Calculated properties

crystal & space group & system & theory & remark & result & experiment \\
\hline
V5GaGe2(101) slab & I4/mcm & 6.4 Å thick film & r²SCAN & - & surface energy 2.2 J/m2 & - \\
ε-InSe & P-6m2 & Au substituting for Se (site 1 of 2), 1 in 16 & r2SCAN+rVV10 & doubtful: the moment doesn't fit the electron count, so bands are partly filled on this k-mesh & calculated widest gap near the Fermi level 0.728 eV; calculated gap between filled and empty levels 0.000 eV & undoped InSe (P-6m2): band gap 1.31 eV (4 K, near-band-edge photoluminescence peak) \\
CsO3Br & R3m & S substituting for Br, 1 of 9 replaced & LDA & - & calculated gap between filled and empty levels 0.957 eV & - \\
Ta2CrMo2Fe & C2/m & - & GGA-PBEsol & - & density of states within about 0.4 eV of the Fermi level 1.118 states/eV per atom; spin polarisation near the Fermi level 7.59 %; largest spin moment on one atom 1.450 μB; energy of mixing from Ta2Cr3Fe and Ta2Mo3Fe in the R-3m structure 14.99 meV/atom & - \\
W2Mo3S10 & Cm & - & r2SCAN+D3(BJ) & doubtful & mean electron effective mass 0.65 m_e & - \\
Na2BiSbTe4 & P2/m & neutral Bi vacancy, 32-atom cell & r²SCAN & - & mean outward shift of the defect site's first shell of neighbours 0.017 Å; largest shift of a host atom 0.146 Å & - \\
cubic antiperovskite Ca3GeO & Pm-3m & W substituting for Ca, 1 in 24 & r²SCAN & doubtful & substitution energy 5.4 eV & - \\
PdAg3(10-10) slab & P63/mmc & 9.8 Å thick film & r2SCAN+D3(BJ) & doubtful & density of states within about 0.2 eV of the Fermi level 0.319 states/eV per atom & - \\
Hg3Zn4Te7 & Cm & Cd substituting for Zn (site 4 of 4), 1 of 12 replaced & GGA-PBEsol & - & substitution energy 0.0 eV & - \\
Zr2TaMoC4 & P1 & Sc substituting for Ta, 1 of 4 replaced & HSE03+SOC & - & density of states within about 0.4 eV of the Fermi level 0.304 states/eV per atom & - \\
Hf4ZrS5Se5 & Cm & - & MACE-MPA-0+D3(BJ) (machine-learned potential) & - & lowest optical phonon at the zone centre (negative if imaginary) 36.05 cm⁻¹ & - \\
Sc3Co2In4 & P-6 & neutral Co antisite on the Sc site, 27-atom supercell & r2SCAN+rVV10 & - & density of states within about 0.4 eV of the Fermi level 0.551 states/eV per atom; spin polarisation near the Fermi level -17.84 %; net spin moment of the cell 5.034 μB; largest spin moment on one atom 1.938 μB & - \\
FeRu4Co4Ni & P4/m & - & PBEsol+SOC & doubtful: the cell and its end members may not have kept one structure & energy of mixing from Fe5Co4Ni and Ru5Co4Ni in the P4/m structure 88.85 meV/atom & - \\
Ca & - & (0001) film, about 13 Å thick, with Sr for the outermost Ca & HISS+SOC & - & work function 3.1 eV & - \\
NiSbTe(110) slab & P213 & 8.9 Å thick film & MS-PBEl & doubtful: it includes the strain energy of another functional's geometry & surface energy 0.7 J/m2 & - \\
Sc4InGaN6 & Pmm2 & neutral vacant Sc site (site 4 of 4), 24-atom supercell & rSCAN & doubtful: the moment doesn't fit the electron count, so bands are partly filled on this k-mesh & net spin moment of the cell 2.158 μB; largest spin moment on one atom 0.308 μB & - \\
HfPtSi & Pnma & Fe substituting for Si, 1 of 8 replaced & PBEsol+SOC & doubtful: the moment doesn't fit the electron count, so bands are partly filled on this k-mesh & net spin moment of the cell 1.731 μB; largest spin moment on one atom 1.792 μB; largest orbital moment on one atom, in size 0.072 μB & - \\
MgPtIn4 & I4/mcm & Ni substituting for Pt, 1 of 4 replaced & HSE06 & doubtful: it includes the strain energy of another functional's geometry & substitution energy 1.6 eV & - \\
V2MoB6 & P6/mmm & neutral Mo vacancy, 54-atom cell, from the pure elements & AM05 & doubtful: it includes the strain energy of another functional's geometry & formation energy 1.3 eV & - \\
CrPt5 & P4/mmm & (110) surface, 5.7 Å film & PBEsol+DMFT & - & largest lasting moment of a d shell in the paramagnet 3.958 μB; largest instantaneous moment of a d shell 4.112 μB & - \\
La2GeI2 & P-3m1 & atomically thin sheet, 2 monolayers & r2SCAN+rVV10 & - & calculated smallest direct gap 0.591 eV & - \\
Cs2ScCoBr6(10-10) slab & P-3m1 & 6.6 Å thick film & r²SCAN & - & calculated band gap 1.1 eV & - \\
TaNb2Al(110) slab & P4/mmm & 9.5 Å thick film & r²SCAN & - & work function 4.8 eV & - \\
Sc4RuCu2Zn & R-3m & - & OFR2 & - & density of states within about 0.4 eV of the Fermi level 0.666 states/eV per atom & - \\